Crystal & Space group & System & Theory & Result & expt. \\
\hline
pure-silica chabazite (SiO2) & - & - & DFT (r2SCAN) & cell volume per atom 22.0 Å3/atom & SiO2 (P3221): volume 12.56 Å³/atom (diffraction) \\
Ra2BiO4 & I4/mmm & - & DFT (r2SCAN) & ΔE_f -2.14 eV/atom & - \\
Cr2GaN & P6_3/mmc & kelvin: 600 & PBEsol+DMFT at 600 K with no U on the anions, paramagnetic & band gap of the paramagnetic state from DMFT 0.0 eV; effective mass enhancement from dynamical mean-field theory 2.7; linear specific-heat coefficient γ (DMFT, per f.u.) 31.2 mJ/(mol K²); maximum persistent local magnetic moment along one axis in the paramagnetic state (DMFT) 1.4 Bohr magnetons; maximum root-mean-square z component of the instantaneous local moment in DMFT 2.43 Bohr magnetons & - \\
Pb2MgWO6 & Fm-3m & - & DFT (r2SCAN) & K_0 147 GPa & - \\
La2Y4Os9Al3 & R-3m & - & DFT (r2SCAN) & magnetic moment 0.24 Bohr magnetons per atom & - \\
ScMn4Al8 & I4/mmm & - & DFT (r2SCAN) & calculated E_g 0.00 eV & - \\
UAu4Al4 & I4/mmm & - & DFT (r2SCAN) & ρ 11.28 g/cm^3; formation energy with respect to competing phases 31 meV atom⁻¹; cohesive energy 4.18 eV/atom; D(E_F) 0.36 per eV per atom & - \\
LaEu2P2 & P-3m1 & - & DFT (r2SCAN) & ρ 5.28 g/cm^3; formation energy with respect to competing phases 40 meV atom⁻¹; cohesive energy 4.38 eV/atom; D(E_F) 0.69 per eV per atom & - \\
KNaO & C2/m & - & hybrid DFT (HSE06) & calculated E_g 3.27 eV & - \\
manganese(II) oxide (MnO) & P-6m2 & transition: Néel & r2SCAN+U fit to orders, Monte Carlo & T_N (fit to magnetic configurations) 161 K & MnO (rock-salt, Fm-3m): Néel temperature 116 K (neutron diffraction) \\
CsLaS2 & P-3m1 & - & r2SCAN+rVV10 & magnetic moment 0.00 Bohr magnetons per atom & - \\
Cs3Ag3Bi2 & R-3m & - & r2SCAN+rVV10 & ρ 6.34 g/cm^3; formation energy with respect to competing phases 10 meV atom⁻¹; cohesive energy 2.45 eV/atom & - \\
GdBi2O4F & P2/m & - & DFT (r2SCAN) & largest local moment 6.89 Bohr magnetons; saturation magnetization 0.00 T; E(lowest non-FM order) − E(FM) -1 meV per magnetic atom & - \\
NaCo2CrS4 & R-3m & - & DFT (r2SCAN) & ΔE_f -0.85 eV/atom & - \\
CdAl2GeN4 & Pmn2_1 & - & AFQMC on the volume (against r2SCAN) & auxiliary-field quantum Monte Carlo correction to the volume 0.5 % & - \\
NaBiNi2O6 & P312 & - & r2SCAN+U & calculated smallest direct band-gap energy E_g,dir 1.74 eV & - \\
TlScS2 & P6_3/mmc & - & hybrid DFT (HSE06) & cell volume per atom 23.3 Å3/atom & - \\
CdCl2-type cobalt chloride & - & transition: Néel & r2SCAN+rVV10 fit to orders, Monte Carlo & T_N (fit to magnetic configurations) 36 K & Néel temperature 25 K (hexagonal layer, weighted mean of several measurement methods) \\
lithium aluminate (LiAlO2) & P6_3mc & - & DFT (r2SCAN) & ΔE_f -2.94 eV/atom & LiAlO2 (phase not stated): formation enthalpy -1190 kJ/mol (298 K) \\
YMn4B & P6/mmm & - & DFT (r2SCAN) & ΔE_f -0.15 eV/atom & - \\
Mn3ScAl4O12 & Im-3 & - & r2SCAN+U & cell volume per atom 9.1 Å3/atom & - \\
Ca2Pd6Zn11 & R-3m & - & DFT (r2SCAN) & ΔE_f -0.46 eV/atom & - \\
K3BiO4 & I-42m & - & DFT (PBE) & ρ 3.38 g/cm^3; cohesive energy 3.48 eV/atom & - \\
TlHgO2Cl & C2/m & - & hybrid DFT (HSE06) & ΔE_f -0.48 eV/atom & - \\
Fe3Ni & Fm-3m & - & DFT (PBE) & cell volume per atom 11.7 Å3/atom & - \\
Cr2MnFe2B2 & Cmmm & - & DFT (r2SCAN) & ΔE_f -0.14 eV/atom & - \\
NH3Br & R3m & - & r2SCAN+D4 & ρ 2.56 g/cm^3 & - \\
EuNb2Si2C & P4/mmm & - & DFT (r2SCAN) & K_0 142 GPa & - \\
SnGeTe2 & Pm & - & r2SCAN+rVV10 & magnetic moment 0.00 Bohr magnetons per atom & - \\
Cs3SbBr6 & R-3 & - & a fit to the RPA's screening (on r2SCAN's bands) & inverse range of the dielectric screening 1.11 Å⁻¹ & - \\
Cs2SnBr2Cl2 & I4/mmm & - & hybrid DFT (HSE06) & calculated smallest direct band-gap energy E_g,dir 2.03 eV & - \\
K2MnSe2 & Ibam & - & hybrid DFT (HSE06) & calculated E_g 3.27 eV & - \\